## Au2MnRhS4 in P2, 1 + 1 superlattice
HSE06 results
remark: doubtful: the cell isn't fully relaxed
calculated band gap: 0.0 eV

## Ru3P2 in P-3m1, No. 164
PBEsol results
density of states within about 0.4 eV of the Fermi level: 0.600 states/eV per atom

## AgCu2 in Cmcm
EAM (force field) results
remark: doubtful: it relaxed to a cell whose proportions differ from the given one's by over 8%
volume: 14 Å³/atom

## LaGdTa2O8 in P2, 1 + 1 superlattice
PBEsol results
formation energy: -3.3 eV/atom

## Zr2CN in Pmmm, 3 + 3 superlattice
PET-MAD-S 1.6 (machine-learned potential) results
volume: 13 Å³/atom

## stannite copper cadmium germanium selenide
PBE0 results
calculated band gap: 1.6 eV
experiment: band gap = 1.29 eV (300 K)

## cobalt monoboride (CoB) in Pnma, No. 62
PBEsol results
volume: 8 Å³/atom
experiment: volume = 7.86 Å³/atom (diffraction)

## Ca2Mn2SbAsH2 in P2_1/m, No. 11, 2 + 2 superlattice
r2SCAN results
remark: not the ground state
net magnetic moment: 0.8 μB/atom

## silicon(IV) sulfide (SiS2), atomically thin sheet, two layers, turned 180°, S over S
LDA results
electron affinity: 5.3 eV

## rock-salt tantalum monocarbide
r²SCAN+rVV10 results
density of states within about 0.4 eV of the Fermi level: 0.299 states/eV per atom

## Ta3Nb3Pt2 in R32, No. 155, 1 + 1 superlattice
TPSS results
density of states within about 0.4 eV of the Fermi level: 1.024 states/eV per atom

## ScFeSiSe in C2/m, No. 12, 2 + 2 superlattice
SevenNet-l3i5 (machine-learned potential) results
volume: 17 Å³/atom

## Fe2PtPdSi2 in P4mm, No. 99
PBEsol+SOC results
density of states within about 0.4 eV of the Fermi level: 0.680 states/eV per atom
largest spin moment on one atom: 1.773 μB
largest orbital moment on one atom, in size: 0.046 μB

## InGaSe2, sheet, two layers, turned 180°, Se over a hollow
LDA results
remark: doubtful
electron affinity: 4.5 eV

## YTiGe in P4/nmm, No. 129
PBEsol results
density of states within about 0.4 eV of the Fermi level: 1.068 states/eV per atom

## MoCoNi2 in P4/mmm, No. 123
PET-OMat-S (machine-learned potential) results
formation energy: 0.0 eV/atom

## LaFeGe3 in I4mm
PET-OMat-S (machine-learned potential) results
formation energy: -0.5 eV/atom

## ZnCd5SeSTe4 in P3m1, 1 + 1 superlattice
Stillinger-Weber (force field) results
volume: 30 Å³/atom

## Hf4InGaC2 in R-3m, No. 166, 1 + 1 superlattice
PET-MAD-S 1.6 (machine-learned potential) results
elastic constant C44: 73.35 GPa
Poisson's ratio (Hill average): 0.199
longitudinal speed of sound in a polycrystal: 4.630 km/s
transverse speed of sound in a polycrystal: 2.840 km/s
elastic Debye temperature: 364.4 K

## TiNbIr2SiGe in P-6m2, No. 187, 2 + 2 superlattice
LDA results
volume: 15 Å³/atom

## TaSeS in Cm, No. 8
r²SCAN+D3(BJ) results
formation energy: -1.1 eV/atom

## CaCuBi in F-43m
r²SCAN+D4 results
density of states within about 0.4 eV of the Fermi level: 0.067 states/eV per atom

## copper indium selenide (CuInSe2) in P-4m2, No. 115
PBEsol results
shear modulus (Hill average): 22.53 GPa
Young's modulus (Hill average): 60.45 GPa
elastic constant C11: 101.3 GPa
elastic constant C12: 35.71 GPa
elastic constant C13: 54.16 GPa
elastic constant C33: 81.34 GPa
experiment: CuInSe2 (I-42d): shear modulus = 21.81 GPa (polycrystal, 295 K, from pulse-echo speeds of sound); CuInSe2 (chalcopyrite, I-42d): Young's modulus = 68.8 GPa (ultrasound)

## NiSnBi2 in P3m1, No. 156
MACE-MPA-0 (machine-learned potential) results
elastic constant C44: 4.15 GPa
highest zone-centre vibration of the computed cell: 178.2 cm⁻¹
Poisson's ratio (Hill average): 0.432
longitudinal speed of sound in a polycrystal: 2.486 km/s
transverse speed of sound in a polycrystal: 0.862 km/s
elastic Debye temperature: 92.19 K